Simulation summary

1. AgLa in Cmcm, No. 63: DFT-PBEsol (remark: without LO-TO splitting) highest zone-center phonon frequency 125 cm⁻¹
2. NiCo$_2$Ru$_2$ in P2/m, No. 10: DFT (r2SCAN) (remark: without LO-TO splitting) highest zone-center phonon frequency 279 cm⁻¹
3. PbS2Se2Si in C2, monoclinic: PET-OMAD-S (machine-learned potential) (remark: without LO-TO splitting) highest zone-center phonon frequency 523 cm⁻¹
4. CdGaBiTe in R3m: DFT-PBEsol (remark: without LO-TO splitting) highest zone-center phonon frequency 186 cm⁻¹
5. Rh$_2$Zn in Fd-3m, No. 227: PET-OMat-S (machine-learned potential) (remark: without LO-TO splitting) highest zone-center phonon frequency 361 cm⁻¹
6. BrCl in Cmcm, No. 63, (100)-plane biaxial strain: -0.5%: r2SCAN+D3(BJ) (remark: doubtful: it relaxed to a cell whose proportions differ from the given one's by over 8%; without LO-TO splitting) highest zone-center phonon frequency 279 cm⁻¹
7. rock salt MgSe, ε_[111] = -3%, uniaxial: DFT (LDA) (remark: without LO-TO splitting) highest zone-center phonon frequency 211 cm⁻¹
8. ordered Sn$_{0.5}$Ge$_{2.5}$N$_4$ in F-43m, No. 216, (001)-plane biaxial strain: -0.8%: DFT-PBEsol (remark: without LO-TO splitting) highest zone-center phonon frequency 890 cm⁻¹
9. GaZn$_3$Ni$_3$ in R-3m, No. 166: PET-OMat-S (machine-learned potential) (remark: without LO-TO splitting) highest zone-center phonon frequency 275 cm⁻¹
10. CuIrHf in Cmcm, No. 63, (010) in-plane biaxial strain of -2.25%, no out-of-plane cell relaxation: DFT-PBEsol (remark: without LO-TO splitting) highest zone-center phonon frequency 274 cm⁻¹
11. hexagonal CdS, ε_[1-100] = -0.75%, uniaxial: DFT (LDA) (remark: without LO-TO splitting) highest zone-center phonon frequency 313 cm⁻¹ [measured: CdS (F-43m): highest zone-centre phonon 246 cm⁻¹ (film, 4.1 nm, 100 K, in situ resonant Raman)]
12. MnV$_2$ in I4/mmm, No. 139, (110)-plane biaxial strain: -1.5%: DFT (r2SCAN) (remark: without LO-TO splitting) highest zone-center phonon frequency 379 cm⁻¹
13. InYS$_3$ in Cmc2$_1$, No. 36: HSE06+D3(BJ) (remark: without LO-TO splitting) highest zone-center phonon frequency 375 cm⁻¹
14. YBaBS$_4$ in C2/m, No. 12, cell parameters taken from BaBiBS$_4$: DFT (r2SCAN) (remark: without LO-TO splitting) highest zone-center phonon frequency 871 cm⁻¹
15. BeO in Pm-3n, at 5 GPa: DFT (r2SCAN) (remark: without LO-TO splitting) highest zone-center phonon frequency 1059 cm⁻¹ [measured: BeO (bromellite, P63mc) at ambient pressure: highest zone-centre phonon 1097 cm⁻¹ (Raman)]
16. IrPt2 in P-3m1: DFT (r2SCAN) (remark: without LO-TO splitting) highest zone-center phonon frequency 174 cm⁻¹